DFT results

- rubidium hexafluorogermanate (Rb2GeF6) (P-3m1, trigonal): r²SCAN+D3(BJ) volume 15.3 Å³/atom; vs measured: volume = 15.61 Å³/atom (diffraction)
- ordered Cd0.8Hg0.2O (C2/m, monoclinic): r²SCAN+D3(BJ) volume 13.1 Å³/atom
- ditantalum silicide (Ta2Si) (I4/mcm, tetragonal): PET-OMAD-S (machine-learned potential) volume 15.8 Å³/atom
- Cd8Mg (I4/mmm, tetragonal): GGA-PBEsol volume 20.8 Å³/atom
- WTi5Ge2Si2 (Cmmm, orthorhombic): PET-OMat-S (machine-learned potential) volume 15.6 Å³/atom
- CdHgZn2Te4 (I-4): DFT-LDA volume 29.6 Å³/atom
- ordered Cd0.75Hg0.25Se (Pmc21, orthorhombic): r2SCAN meta-GGA volume 29.0 Å³/atom
- ordered Rb0.5Cs0.5Au2As (F222, orthorhombic): GGA-PBEsol volume 33.2 Å³/atom
- FeV3Hf2 (P63/mmc, hexagonal): GGA-PBEsol volume 15.1 Å³/atom
- AuHS (Aem2): r²SCAN+D3(BJ) volume 17.9 Å³/atom
- BaIr2GaSn (P4/nmm): r2SCAN meta-GGA volume 21.7 Å³/atom
- CoLaBN (P4/nmm, tetragonal): MACE-MPA-0 (machine-learned potential) volume 12.7 Å³/atom
- Ni4Mo (C2/m, monoclinic): PET-OMat-S (machine-learned potential) volume 11.9 Å³/atom; vs measured: Ni4Mo (I4/m): volume = 11.66 Å³/atom (diffraction)
- Ga3PAs2 (Cc, monoclinic): r2SCAN meta-GGA volume 21.9 Å³/atom
- Au3Pd (P63/mmc, hexagonal): PET-OMAD-S (machine-learned potential) volume 16.3 Å³/atom
- ZrCuGeAs (P4/nmm): SOGGA volume 16.0 Å³/atom
- ZnLiCl3 (Cmc21, orthorhombic): rVV10 volume 21.8 Å³/atom
- ordered LiAlSe0.5S1.5 (C2, monoclinic): PET-MAD-S 1.6 (machine-learned potential) volume 20.7 Å³/atom
- Al2ScSi2 (P-3m1, trigonal): r2SCAN meta-GGA volume 18.4 Å³/atom
- ZnCoRhTa (I-4m2, tetragonal): GGA-PBEsol volume 13.4 Å³/atom
- InZrSc (P63/mmc, hexagonal): r2SCAN meta-GGA volume 22.5 Å³/atom
- SnAl2LaSi (Cmcm, orthorhombic): r2SCAN meta-GGA volume 22.2 Å³/atom
- V5Ru2 (C2/m): r2SCAN meta-GGA volume 13.2 Å³/atom
- CuGeP2 (I-42d): r2SCAN meta-GGA volume 18.6 Å³/atom
- SnAs (R3m): rVV10 volume 30.3 Å³/atom
- ordered KIn0.5Ga0.5S2 (Pc, monoclinic): MACE-MPA-0 (machine-learned potential) volume 28.2 Å³/atom
- CoPt2Cu (I4/mmm): GGA-PBEsol volume 13.1 Å³/atom
- Fe2HoB2 (I4/mmm, tetragonal): mBEEF volume 12.1 Å³/atom
- BeMg3C2 (Pn-3m, cubic): PET-MAD-S 1.6 (machine-learned potential) volume 11.8 Å³/atom
- SrW2O6 (C2/m): GGA-PBEsol volume 13.9 Å³/atom
- ordered ZrSn0.25Si0.25Ge0.5 (Cm, monoclinic): PET-OMat-S (machine-learned potential) volume 19.8 Å³/atom
- Zn4Pd2Pt3 (P-3m1, trigonal): r2SCAN meta-GGA volume 14.2 Å³/atom